Relaxed structures from a DFT study of In2O3 (Ia-3) with Zr on 1.56% of the In sites (4.8×10²⁰ cm⁻³); periodic array of neutral dopants, site beside 6 O, at the undoped r2SCAN lattice

They can include metastable forms, forms that only their symmetry keeps from distorting, and reference structures, such as a clean host or a free molecule. Many lattices were held, and may come from another functional.

A doped cell (63 In, 96 O and 1 Zr atoms), relaxed in r2SCAN on the undoped crystal's lattice:
160
Lattice="0 10.1568 10.1568 10.1568 0 10.1568 10.1568 10.1568 0" pbc="T T T"
In 0.001 0.003 0.003
O 8.732 8.822 0.97
O 6.048 6.502 1.345
O 3.734 4.108 1.427
In 7.277 5.081 2.536
In 7.959 10.157 2.539
In 5.08 7.621 2.881
In 10.156 12.696 2.885
O 4.111 1.428 3.738
O 3.739 6.052 3.651
O 9.184 8.718 3.746
O 6.42 9.186 3.655
O 11.496 11.125 3.653
O 6.05 3.657 3.753
O 1.427 3.738 4.109
O 6.511 6.416 4.118
O 8.732 11.492 4.108
In 5.076 0.002 5.075
In 7.615 2.865 5.05
In 5.066 5.082 5.067
In 2.537 7.277 5.077
In 7.611 7.962 5.076
In 5.08 10.158 5.078
In 10.158 10.153 5.075
In 12.694 12.352 5.076
In 10.155 15.236 5.081
O 3.673 3.733 6.048
O 6.495 1.371 6.053
O 8.672 6.355 6.115
O 11.584 8.815 6.05
O 6.507 11.493 6.051
O 9.155 3.66 6.44
O 4.114 6.497 6.42
O 6.05 8.729 6.421
O 11.123 11.576 6.419
O 9.185 13.812 6.418
O 6.446 4.16 6.545
O 1.344 6.049 6.502
O 11.468 6.046 6.506
O 8.817 9.15 6.502
O 13.891 11.125 6.5
In 5.062 2.529 7.279
In 10.178 7.636 7.285
In 2.881 5.078 7.618
Zr 7.959 5.078 7.618
In 7.277 10.151 7.617
In 12.356 10.16 7.621
In 17.434 10.163 7.618
In 7.957 15.235 7.618
In 10.178 2.521 7.95
In 5.062 7.627 7.956
In 15.234 7.619 7.957
In 10.154 12.696 7.958
O 8.817 1.006 8.733
O 11.468 4.111 8.729
O 6.446 5.997 8.69
O 3.735 9.189 8.735
O 13.896 9.188 8.732
O 8.816 11.116 8.729
O 11.501 14.265 8.733
O 9.155 6.497 8.795
O 0.967 8.738 8.816
O 11.128 8.73 8.826
O 6.047 11.569 8.816
O 16.207 11.585 8.814
O 14.271 13.816 8.815
O 9.185 16.658 8.817
O 8.672 3.802 9.12
O 3.673 6.423 9.187
O 13.804 6.417 9.185
O 6.495 8.785 9.182
O 16.664 8.821 9.184
O 11.58 11.499 9.186
O 8.731 13.89 9.187
In 12.697 2.879 10.161
In 10.172 5.091 10.171
In 15.232 5.08 10.158
In 7.615 7.291 10.185
In 2.537 7.961 10.159
In 12.705 7.964 10.161
In 5.076 10.155 10.16
In 10.162 10.164 10.162
In 15.237 10.155 10.157
In 7.615 12.352 10.155
In 17.767 12.352 10.159
In 12.694 13.036 10.158
In 10.155 15.234 10.154
In 15.223 15.232 10.168
In 7.617 17.434 10.156
O 11.583 6.424 11.126
O 8.739 8.819 11.129
O 3.653 11.496 11.128
O 13.814 11.499 11.124
O 6.499 13.892 11.134
O 16.668 13.898 11.117
O 11.584 16.575 11.126
O 11.118 3.655 11.492
O 6.05 6.5 11.482
O 4.111 8.729 11.497
O 14.27 8.734 11.498
O 9.185 11.582 11.497
O 19.34 11.596 11.489
O 11.127 13.813 11.499
O 8.817 6.047 11.567
O 11.501 9.189 11.582
O 6.419 11.123 11.58
O 16.576 11.127 11.581
O 13.896 14.262 11.584
O 8.818 16.205 11.583
O 11.496 19.345 11.582
In 10.156 17.775 12.35
In 10.165 7.625 12.36
In 5.077 12.695 12.354
In 15.237 12.693 12.354
In 12.354 5.078 12.7
In 2.881 10.157 12.696
In 7.959 10.157 12.696
In 13.043 10.157 12.696
In 12.354 15.236 12.692
In 17.434 15.232 12.699
In 10.165 12.689 13.032
In 15.234 17.775 13.038
O 6.419 9.19 13.812
O 11.501 11.124 13.81
O 8.817 14.267 13.825
O 18.974 14.266 13.809
O 13.891 16.205 13.808
O 11.127 6.5 13.893
O 9.185 8.731 13.895
O 14.27 11.579 13.894
O 16.205 13.812 13.891
O 11.118 16.658 13.9
O 13.814 8.815 14.268
O 8.739 11.494 14.263
O 11.583 13.889 14.266
O 16.656 16.578 14.258
O 13.809 18.975 14.264
In 7.615 7.962 15.237
In 10.162 10.15 15.23
In 12.705 12.349 15.231
In 17.774 13.037 15.236
In 10.172 15.223 15.221
In 15.232 15.234 15.234
In 12.697 17.434 15.231
O 11.58 8.815 16.206
O 13.804 13.896 16.207
O 18.888 16.58 16.205
O 11.128 11.584 16.566
O 14.253 16.66 16.575
O 16.203 18.901 16.576
O 8.816 9.197 16.663
O 13.896 11.125 16.66
O 16.572 14.264 16.658
In 10.154 7.618 17.434
In 15.234 12.694 17.435
In 12.356 10.153 17.771
In 13.033 15.235 17.774
O 16.572 16.206 18.89
O 14.253 13.81 18.974
O 11.584 11.499 19.342

A doped cell (63 In, 96 O and 1 Zr atoms), relaxed in r2SCAN on the undoped crystal's lattice:
160
Lattice="0 10.1568 10.1568 10.1568 0 10.1568 10.1568 10.1568 0" pbc="T T T"
Zr 0 0 0
In 5.078 5.078 0
O 8.757 8.849 0.901
O 6.05 6.507 1.339
O 3.74 4.113 1.43
In 7.273 5.081 2.538
In 7.948 10.158 2.558
In 5.07 7.614 2.882
In 10.169 12.706 2.895
O 4.113 1.43 3.74
O 6.049 3.657 3.736
O 3.736 6.049 3.657
O 9.182 8.739 3.703
O 6.415 9.183 3.653
O 11.501 11.124 3.654
O 1.43 3.74 4.113
O 6.5 6.42 4.107
O 8.737 11.5 4.085
In 5.078 0 5.078
In 7.614 2.882 5.07
In 0 5.078 5.078
In 5.077 5.077 5.077
In 10.157 5.078 5.078
In 2.538 7.273 5.081
In 7.611 7.955 5.079
In 5.078 10.157 5.078
In 10.16 10.157 5.078
In 12.699 12.354 5.085
O 6.507 1.339 6.05
O 3.657 3.736 6.049
O 8.733 6.42 6.044
O 11.577 8.813 6.045
O 6.508 11.496 6.041
O 9.183 3.653 6.415
O 4.107 6.5 6.42
O 6.044 8.733 6.42
O 11.126 11.58 6.418
O 9.189 13.807 6.417
O 6.42 4.107 6.5
O 1.339 6.05 6.507
O 11.496 6.041 6.508
O 8.812 9.186 6.485
O 13.897 11.124 6.506
In 5.081 2.538 7.273
In 10.156 7.615 7.275
In 2.882 5.07 7.614
In 7.955 5.079 7.611
In 17.419 10.145 7.607
In 7.275 10.156 7.615
In 12.352 10.156 7.619
In 7.96 15.229 7.614
In 10.158 2.558 7.948
In 5.079 7.611 7.955
In 15.229 7.614 7.96
In 10.158 12.694 7.962
O 11.5 4.085 8.737
O 6.42 6.044 8.733
O 3.703 9.182 8.739
O 13.895 9.188 8.734
O 8.815 11.123 8.73
O 11.5 14.268 8.737
O 8.849 0.901 8.757
O 9.186 6.485 8.812
O 11.123 8.73 8.815
O 0.901 8.757 8.849
O 6.045 11.577 8.813
O 16.228 11.577 8.814
O 14.272 13.806 8.817
O 9.189 16.659 8.813
O 8.739 3.703 9.182
O 3.653 6.415 9.183
O 13.807 6.417 9.189
O 6.485 8.812 9.186
O 16.659 8.813 9.189
O 11.583 11.499 9.191
O 8.734 13.895 9.188
In 7.607 17.419 10.145
In 12.706 2.895 10.169
In 5.078 5.078 10.157
In 10.157 5.078 10.16
In 7.615 7.275 10.156
In 2.558 7.948 10.158
In 12.694 7.962 10.158
In 5.078 10.16 10.157
In 10.157 10.157 10.157
In 15.236 10.153 10.156
In 7.619 12.352 10.156
In 17.756 12.365 10.156
In 12.699 13.038 10.157
In 10.156 15.236 10.153
O 11.58 6.418 11.126
O 8.73 8.815 11.123
O 3.654 11.501 11.124
O 13.829 11.501 11.128
O 6.506 13.897 11.124
O 16.66 13.898 11.131
O 11.575 16.611 11.131
O 11.124 3.654 11.501
O 6.041 6.508 11.496
O 4.085 8.737 11.5
O 14.268 8.737 11.5
O 9.191 11.583 11.499
O 19.412 11.556 11.465
O 11.128 13.829 11.501
O 8.813 6.045 11.577
O 11.499 9.191 11.583
O 6.418 11.126 11.58
O 16.611 11.131 11.575
O 13.893 14.27 11.58
O 8.814 16.228 11.577
O 11.465 19.412 11.556
In 10.156 7.619 12.352
In 5.085 12.699 12.354
In 15.234 12.703 12.358
In 10.156 17.756 12.365
In 12.354 5.085 12.699
In 2.895 10.169 12.706
In 7.962 10.158 12.694
In 13.038 10.157 12.699
In 12.358 15.234 12.703
In 17.431 15.243 12.7
In 10.157 12.699 13.038
In 15.233 17.775 13.04
O 6.417 9.189 13.807
O 11.501 11.128 13.829
O 8.817 14.272 13.806
O 18.975 14.264 13.807
O 13.894 16.207 13.814
O 11.124 6.506 13.897
O 9.188 8.734 13.895
O 14.27 11.58 13.893
O 16.207 13.814 13.894
O 11.131 16.66 13.898
O 13.806 8.817 14.272
O 8.737 11.5 14.268
O 11.58 13.893 14.27
O 16.657 16.577 14.265
O 13.807 18.975 14.264
In 7.614 7.96 15.229
In 10.153 10.156 15.236
In 12.703 12.358 15.234
In 17.775 13.04 15.233
In 15.237 15.237 15.237
In 12.7 17.431 15.243
O 11.577 8.814 16.228
O 13.814 13.894 16.207
O 18.884 16.574 16.2
O 11.131 11.575 16.611
O 14.265 16.657 16.577
O 16.2 18.884 16.574
O 8.813 9.189 16.659
O 13.898 11.131 16.66
O 16.577 14.265 16.657
In 10.145 7.607 17.419
In 15.243 12.7 17.431
In 12.365 10.156 17.756
In 13.04 15.233 17.775
O 16.574 16.2 18.884
O 14.264 13.807 18.975
O 11.556 11.465 19.412
